First-principles data

Crystal  Space group  System  observed  Functional  Remark  Result
Sc₂S  No. 164  uniaxially strained by +3.6% along [11̄00]  -  DFT-PBEsol  -  minimum optical phonon frequency ω_min at the Γ point (imaginary modes negative) 178.1 1/cm
VRe₂  No. 139  -  -  RPA@r2SCAN  -  formation energy -0.17 eV atom⁻¹
In₅Ga₂Sb₃As₄  No. 160  -  -  DFT-PBEsol  -  formation energy -0.13 eV atom⁻¹
fluorite-type SiO2  Fm-3m  -  SiO2 (P3221): volume 12.54 Å³/atom (diffraction)  non-SCC DFTB (tight binding)  -  cell volume per atom 7.5 Å³ per atom
YMgB₄  No. 191  (1,1) superlattice  -  PET-OMAD-S (machine-learned potential)  -  c44 80.06 GPa; Poisson's ratio from the Hill-averaged bulk and shear moduli 0.168; polycrystalline longitudinal elastic wave velocity vl 8.377 km/s; polycrystalline shear wave velocity 5.294 km/s; θD from the mean sound velocity 788.5 K
ordered Sr₀.₅Ca₀.₅  No. 166  -  -  DFT-r2SCAN  -  cell volume per atom 49.7 Å³ per atom
Cs₂MgI₂Br₂  No. 139  -  -  DFT-PBEsol  -  B0 15 GPa
HgAt2  P42/nmc  -  -  DFT (LDA)  -  minimum optical phonon frequency ω_min at the Γ point (imaginary modes negative) 13.88 1/cm
ZnMoN2  P63/mmc  -  -  LAK  -  electron band mass 0.53 mₑ
BeCd4Se3Te2  Imm2  -  -  DFT-r2SCAN  -  electron band mass 0.12 mₑ
Cd₂ZnSe₃  No. 44  -  -  DFT-r2SCAN  -  cell volume per atom 26.6 Å³ per atom
InB₃AsPSb₂  No. 1  -  -  DFT-r2SCAN  -  Γ-point frequency of the computational cell's topmost phonon branch 643.5 1/cm; ΔH_mix relative to InB₃P₂Sb₂ (C2) and InB₃As₂Sb₂ (C2) 0.725 meV per atom
Ge7Si  Cm  -  -  DFT-HSE06  -  calculated min. direct gap 0.874 eV
K₄PdP₂S₈  No. 2  -  -  B3LYP  without LO-TO splitting  maximum zone-center phonon frequency (no LO-TO splitting) 576 1/cm
SiSe₂F₅  No. 12  -  -  rVV10  -  minimum optical phonon frequency ω_min at the Γ point (imaginary modes negative) 50.08 1/cm
CuIn2AsSe2  I-4m2  -3% biaxial strain in the (001) plane  -  MACE-MPA-0 (machine-learned potential)  -  minimum optical phonon frequency ω_min at the Γ point (imaginary modes negative) 45.31 1/cm
Co₃AgC  No. 221  -  -  DFT-PBEsol  -  cell volume per atom 10.6 Å³ per atom
BaPtZnIn  No. 160  -  -  DFT-r2SCAN  -  resistivity–mean free path product in the basal plane 18.70 10⁻¹⁶ Ω m²; ρλ figure of merit for c-axis transport 74.07 10⁻¹⁶ Ω m²
LaTaO4  I41/a  at 1.5 GPa  -  DFT-HSE06  -  calculated min. direct gap 6.536 eV
rhombohedral BiAlO₃  No. 161  biaxially strained by +2.4% in the (112̄0) plane  -  MACE-MPA-0+D3(BJ) (machine-learned potential)  -  cell volume per atom 11.7 Å³ per atom
TiTaWAg  P4mm  -  -  DFT-HSE06  -  density of states within about 0.2 eV of the Fermi energy 0.805 states/eV per atom; average Fermi velocity 3.809 10⁵ m/s
Cd₃HgZn₃S₇  No. 160  -  -  Stillinger-Weber (force field)  without LO-TO splitting  maximum zone-center phonon frequency (no LO-TO splitting) 448 1/cm
In6N2P3As  P3m1  -  -  DFT-HSE06  -  minimum optical phonon frequency ω_min at the Γ point (imaginary modes negative) 30.51 1/cm
MgScIrGe  No. 216  -  -  MACE-MPA-0 (machine-learned potential)  -  cell volume per atom 16.3 Å³ per atom
Sr₂HfS₄  No. 139  -  -  GLLB-SC  -  hole effective mass (harmonic mean over directions) 0.926 mₑ
MgCaAuAg  No. 216  -  -  DFT-r2SCAN  -  cell volume per atom 21.1 Å³ per atom
Y₃Sc₂GaN₆  No. 65  -  -  PET-OMAD-S (machine-learned potential)  -  formation energy -1.53 eV atom⁻¹
Mg₂HgZn₃Te₆  No. 156  -  -  SevenNet-l3i5 (machine-learned potential)  -  G_Hill 15.14 GPa; polycrystalline Young's modulus (Hill) 40.01 GPa; c11 61.26 GPa; c12 26.59 GPa; c13 22.62 GPa; c33 68.93 GPa
GaN  -  +2.4% [11̄00] uniaxial strain, lateral dimensions fixed  -  Tersoff (force field)  -  E(ε) − E(0) 6.953 meV per atom; uniaxial stress (tension positive) 8.047 GPa
In2Al2P3As  R3m  -  -  DD-RSH-CAM  -  calculated min. direct gap 1.774 eV
Ag2Ga2SeTe3  C2  -  -  DFT-PBEsol  doubtful: the gap is so narrow that the bands may be inverted  hole effective mass (harmonic mean over directions) 0.078 mₑ
Sr2PtCu3  R-3m  -  -  MACE-MPA-0 (machine-learned potential)  -  G_Hill 24.39 GPa; polycrystalline Young's modulus (Hill) 64.93 GPa; c11 92.55 GPa; c12 46.06 GPa; c13 48.08 GPa; c33 108.9 GPa